Al<sub>3</sub>As<sub>2</sub>Sb (Cm), Zn at the Al position (ZnAl) (next to 3 As and 1 Sb), substitution level 1/15 by PBEsol+D3 → computed largest spacing between adjacent energy levels near the Fermi level 1.051 eV, computed electronic gap between occupied and empty levels 0.000 eV
trigonal kalsilite (KAlSiO<sub>4</sub>), Ba at the K position (BaK), doped with 25% barium by DFT-PBEsol → computed largest spacing between adjacent energy levels near the Fermi level 3.909 eV, computed electronic gap between occupied and empty levels 0.000 eV
Mg<sub>4</sub>GeSiO<sub>8</sub> (P3m1), neutral vacancy on the O sublattice (VO) (site 3 of 4), 28-atom supercell, referenced to the pure elements by DFT-PBE → defect formation energy 5.98 eV
In<sub>2</sub>CS (P3m1) by MACE-MPA-0 (machine-learned potential) → G<sub>Hill</sub> 18.24 GPa, Hill-averaged Young's modulus 47.71 GPa, single-crystal elastic constant C11 86.37 GPa, single-crystal elastic constant C12 34.37 GPa, single-crystal elastic constant C13 15.17 GPa, single-crystal elastic constant C33 75.42 GPa
Pd<sub>5</sub>InP (P4/mmm), As at the P position (AsP), doped with 25% arsenic by DFT-r2SCAN → unit cell dimension a 3.972 Å, lattice parameter c 6.979 Å, ⟨d⟩ from the doped site to its 8 NNs 2.484 Å, relative change in volume per atom 1.074 %
B20 PtAl (P2<sub>1</sub>3), (001) slab, thickness t = 9.8 Å by DFT-PBEsol → WF 4.50 eV
WIrO4 (Cmmm), (100) surface, 13.1 Å film by DFT-PBEsol → average DOS within approximately ±0.2 eV of the Fermi level 0.504 states/eV per atom
TiIn<sub>3</sub>O<sub>6</sub> (R3) by DFT-HSE06 → magnetic moment per atom 0.05 μ_B/atom
cesium sodium yttrium fluoride (Fm-3m), S at the F position (SF), doped with 16.7% sulfur by SCAN → total spin magnetic moment of the cell 1 μB, highest spin moment of any atom 0.554 μB
VNbS<sub>4</sub> (P-6m2), Ru at the Nb position (Ru<sub>Nb</sub>), substitution level 1/4 by DFT-PBE → average DOS within approximately ±0.4 eV of the Fermi level 0.330 states/eV per atom, spin polarization P close to the Fermi level -22.60 %, total spin magnetic moment of the cell 3.716 μB, highest spin moment of any atom 1.153 μB
Ga2PSb (P3m1), Te substituting for Sb, 1 in 9 by DFT-PBEsol (remark: doubtful) → average DOS within approximately ±0.4 eV of the Fermi level 0.132 states/eV per atom
Ta<sub>3</sub>Nb<sub>2</sub>Si<sub>5</sub> (Immm) by DFT-PBEsol → average volume per atom 16.6 Å³/atom
211 MAX phase vanadium aluminum carbide, B at the C position (B<sub>C</sub>), substitution level 1/8 by DFT-r2SCAN → average DOS within approximately ±0.4 eV of the Fermi level 0.522 states/eV per atom
NaLiNb<sub>2</sub>O<sub>6</sub> (R3), Mg at the Li position (MgLi), substitution level 1/4 by DFT-PBEsol → unit cell dimension a 5.337 Å, lattice parameter c 13.79 Å, ⟨d⟩ from the doped site to its 6 NNs 2.155 Å, relative change in volume per atom -0.200 %
titanium orthosilicate (Cmmm), neutral vacancy on the O sublattice (VO) (next to 1 Si and 2 Ti), 24-atom supercell, referenced to the pure elements by DFT-PBEsol → defect formation energy 4.91 eV
cobalt aluminide (R-3m), (10-10) slab, thickness t = 3.9 Å by revPBE → magnetic moment per atom 0.44 μ_B/atom
gallium arsenide, (110) slab, thickness t = 16.1 Å by PBE+D3(BJ) (remark: doubtful: it includes the strain energy of another functional's geometry) → surface formation energy 0.83 J m-2; vs experiment: surface energy = 0.76 J/m² ((110) face, fracture surface energy)
Cd5S2SeTe2 (R3m) by SevenNet-l3i5 (machine-learned potential) → average volume per atom 30.7 Å³/atom
Sn<sub>3</sub>SiGe<sub>2</sub>C<sub>6</sub> (Cm), Ga at the Ge position (GaGe), substitution level 1/6 by DFT-PBE → substitutional energy 0.55 eV
RuNiGe2 (P21/m), (001) surface, 12.6 Å film by DFT-r2SCAN → computed energy band gap 0.00 eV
thallium(I) oxide (R-3m), two-dimensional structure, N = 2 layers by r2SCAN+D3(BJ) → cleaving energy 0.35 J m-2
α-tungsten monoboride, (110) slab, thickness t = 4.4 Å by vdW-DF (remark: doubtful: it includes the strain energy of another functional's geometry) → surface formation energy 2.11 J m-2
PaN (Fm-3m) by DFT-PBEsol → average DOS within approximately ±0.4 eV of the Fermi level 0.800 states/eV per atom
rock-salt calcium selenide, (001) slab, thickness t = 5.9 Å by DFT-r2SCAN → computed direct band gap 2.940 eV; vs experiment: bulk CaSe (Fm-3m): smallest direct gap = 4.9 eV (at an unstated temperature)
In6Se5S (Cm) by PET-OMat-S+D3(BJ) (machine-learned potential) (remark: without LO-TO splitting) → highest-frequency Γ mode without LO–TO splitting 273 1/cm
Na<sub>3</sub>HF<sub>2</sub> (C2/m) by SCAN → computed direct band gap 4.772 eV
RuIrSi4 (P4/mmm) by DFT-PBE → average DOS within approximately ±0.4 eV of the Fermi level 0.538 states/eV per atom
Hf2TiCN2 (P3m1) by DFT-PBEsol → average DOS within approximately ±0.4 eV of the Fermi level 0.284 states/eV per atom
LuAu<sub>3</sub>Al<sub>7</sub> (R-3c), Cd at the Au position (CdAu), substitution level 1/12 by DFT-PBE → average DOS within approximately ±0.4 eV of the Fermi level 0.179 states/eV per atom
Si<sub>4</sub>C (I-4m2), (100) slab, thickness t = 3.5 Å by DFT-PBEsol → average nearest-neighbor distance 2.028 Å, slab thickness between the outermost nuclei 5.137 Å, smallest interatomic separation 1.823 Å
WMoS<sub>2</sub>Te<sub>2</sub> (P-6m2), neutral Mo-on-W antisite defect (MoW), supercell size: 24 atoms by PBE+D3(BJ) → average outward displacement of the defect's nearest neighbors 0.003 Å, maximum change in position of a host atom 0.008 Å
Al<sub>5</sub>P<sub>3</sub>Sb<sub>2</sub> (I-4m2), (100) slab, thickness t = 4.1 Å by DFT-PBEsol → IP 4.97 eV